Calculated properties

crystal	space group	system	functional	remark	theoretical smallest direct gap [eV]	lab value
LiBeAs	P4/nmm	+1% uniaxial deformation along [100]	WC	-	1.352	-
matlockite PbFCl	-	biaxial ε_∥ = -2.25%, (001) plane	HSE06 hybrid DFT	-	4.652	unstrained PbFCl (P4/nmm): band gap 5.2 eV (single crystal, reflection spectroscopy)
NbOBrI	-	sheet, -0.75% biaxial strain in its plane	DFT (PBE)	-	1.166	-
BaSrSb4O12	P2/m	ε = +2.25% along [100], all other strain components zero	HSE06@PBE	-	4.466	-
AlCl3	R-3c	-	PBE+D3(BJ)	-	3.180	-
W4S5Se3	Pm	Pm atomic arrangement with 25% mixed pairs	PBE+D3(BJ)	-	1.275	-
HfPtS4	P2/m	-	GW (G₀W₀@LDA)	doubtful: the step to a band edge, which was taken from another method's bands, may not hold here	1.512	-
NaBiSeTe	R3m	-	HSE06@PBE	-	1.902	-
wurtzite GaAs	P6_3mc	-	HSE06+D3(BJ)	-	1.012	GaAs (zincblende, F-43m): band gap 1.4 eV
SiGe	Pmma	-	DFT-LDA	-	0.540	-
WMoTe4	-	sheet, +1.5% uniaxial strain in its plane, at right angles to a shortest lattice vector, other dimensions held	DFT (PBEsol)	-	1.116	-
Be3CdS3Se	R3m	same cell size and shape as Be3ZnS3Se	r2SCANh	-	2.486	-